First-principles data

Crystal	Space group	Case	Functional	Remark	Result	experiment
monoclinic C8H28F10N4O2Ti2	P2_1/c, #14	at 2.5 GPa	PBEsol+SOC	not the ground state; doubtful	magnetic moment per atom 0.00 μ_B/atom	-
monoclinic C5H4N2O2	P2_1/m, #11	ε_[010] = -2%, uniaxial	r2SCAN+D3(BJ)-ATM	-	computed minimum direct energy gap 3.114 eV	-
cubic MoO2	Pa-3, #205	-	r2SCAN	-	atomic volume 10.5 A^3/atom	MoO2 (P21/c): volume 10.96 Å³/atom (diffraction)
CaSn2S3	P-3m1	-	HISS	-	me* 0.25 m_e	-